compound & symmetry & system & measured & method & remark & result \\
\hline
orthorhombic ordered YSc$_{1.5}$Al$_{0.5}$InN$_4$ & Pmm2, orthorhombic & - & - & DFT-PBE & - & calculated density 5.712 g cm⁻³; average nearest-neighbor distance ⟨d$_{NN}$⟩ 2.257 Å; lattice parameter a 3.246 Å; b-axis lattice constant 4.682 Å; cell parameter along the c axis 13.03 Å; average distance d$_{avg}$ from In to the 6 nearest atoms 2.367 Å \\
monoclinic Ge3 O8 Ti1 & C2/m, monoclinic & N at the O position (N$_\text{O}$) (site 2 of 3), 12.5% N & - & PBE+U & - & cell spin magnetic moment 1 Bohr magnetons; maximum site-projected spin moment 0.584 Bohr magnetons \\
trigonal ordered W$_{0.5}$Mo$_{0.5}$S$_{1.75}$Se$_{0.25}$ & P3m1, trigonal & Sb at the S position (Sb$_\text{S}$) (site 2 of 7), 1 in 28 & - & PBE+D3(BJ) & - & lattice parameter a 3.171 Å; cell parameter along the c axis 24.57 Å; mean distance between the dopant and its 3 nearest neighbours 2.762 Å; change in cell volume per atom 1.198 % \\
cubic Laves phase CaRh$_2$ & - & neutral O interstitial (O$_\text{i}$), 24-atom cell, Ca-rich & - & MS2 & doubtful: it includes the strain energy of another functional's geometry & ΔE$_f$ -1.59 eV \\
TaSiC2 & P3m1 & - & - & DFT-PBE & - & near-Fermi-level density of states (DOS, window half-width ≈ 0.2 eV) 0.482 states/eV per atom; mean Fermi velocity ⟨v$_F$⟩ 3.345 10⁵ m/s \\
WC-type WN & - & (11$\bar{2}$0) surface, 7.2 Å film & WN (phase not stated): work function 5 eV & DFT-PBE & - & work function Φ 4.53 eV \\
trigonal ordered In$_{0.5}$Al$_{0.5}$As & P3m1, trigonal & (11$\bar{2}$0) surface, 10.4 Å film & - & DFT-r2SCAN & - & ionization potential 5.39 eV \\
TiAu4 & C2/m & Mn substituting for Ti, 1 in 6 & - & DFT-PBEsol & doubtful: it includes the strain energy of another functional's geometry & substitution energy 1.13 eV \\
tetragonal Ge1 Mo1 Si1 & I4mm, tetragonal & (110) surface, 4.6 Å film & - & DFT-PBE & - & specific surface energy 1.82 J/m2 \\
hexagonal diamond Si & P63/mmc & (0001) surface, 9.5 Å film, hydrogen-capped & - & WC & - & ionization potential 4.60 eV \\
rhombohedral As1 B1 Ga1 Sb1 & R3m, rhombohedral & neutral As-site vacancy (V$_\text{As}$), 28-atom cell, from the pure elements & - & DFT-PBEsol & - & ΔE$_f$ 2.41 eV \\
orthorhombic Au1 Li1 S1 & Fddd, orthorhombic & Cd at the Li position (Cd$_\text{Li}$), 1 in 8 & - & PBE+D3(BJ) & doubtful: the moment doesn't fit the electron count, so bands are partly filled on this k-mesh & cell spin magnetic moment 0.568 Bohr magnetons; maximum site-projected spin moment 0.243 Bohr magnetons \\
full-Heusler NbFe$_2$Al & - & Ta at the Nb position (Ta$_\text{Nb}$), 1 in 8 & - & DFT-PBE & - & lattice parameter a 5.907 Å; mean distance between the dopant and its 8 nearest neighbours 2.558 Å; change in cell volume per atom -0.007 % \\
monoclinic Li$_2$SO$_4$ & - & - & volume 11.70 Å³/atom (diffraction) & DFT-r2SCAN & - & volume 11.7 Å³ per atom \\
cubic In1 Li3 & Fm$\bar{3}$m, cubic & (110) surface, 4.7 Å film & - & DFT-PBE & - & specific surface energy 0.56 J/m2 \\
P1 Sn1 Sr1 & - & (001) thin film, about 9 Å thick (on the ordered crystal's own axes), with In for the outermost Sn & - & DFT-PBEsol & doubtful: the gap is so narrow that the bands may be crossed or inverted & theoretical energy band gap 0.10 eV \\
monoclinic Al1 O4 Ta1 & C2/c, monoclinic & (010) surface, 5.0 Å film & - & DFT-PBEsol & - & average nearest-neighbor distance ⟨d$_{NN}$⟩ 1.837 Å; extent of the slab's atomic coordinates along the surface normal 4.229 Å; smallest interatomic separation 1.752 Å \\
C54 TiSi2 & Fddd & (001) surface, 6.4 Å film & - & revPBE & - & near-Fermi-level density of states (DOS, window half-width ≈ 0.2 eV) 0.912 states/eV per atom \\
C & - & substitutional Li (Li$_\text{C}$) in a sheet, 3.12% Li & - & DFT-PBE & doubtful & work function Φ 3.35 eV \\
zinc-blende GaN & F-43m & neutral H interstitial, 32-atom cell, N-rich & - & DFT-PBEsol & doubtful & ΔE$_f$ 2.66 eV \\
orthorhombic Hf2 Nb1 O8 V1 & C222, orthorhombic & - & - & DFT-PBEsol & doubtful & near-Fermi-level density of states (DOS, window half-width ≈ 0.4 eV) 0.300 states/eV per atom; spin polarization near the Fermi level 94.05 % \\
B2 Ru1 & - & (100) thin film, about 7 Å thick, with Ir for the outermost Ru & - & DFT (LDA) & - & near-Fermi-level density of states (DOS, window half-width ≈ 0.2 eV) 0.311 states/eV per atom \\
orthorhombic Cl1 Li1 & Immm, orthorhombic & Se at the Cl position (Se$_\text{Cl}$), under +1.6% of biaxial strain in the (110) plane, 1 in 16 & - & DFT-PBEsol & - & cell spin magnetic moment 1 Bohr magnetons; maximum site-projected spin moment 0.463 Bohr magnetons \\
VFeB2 & Amm2 & (010) surface, 4.5 Å film & - & DFT-PBE & - & theoretical energy band gap 0.00 eV \\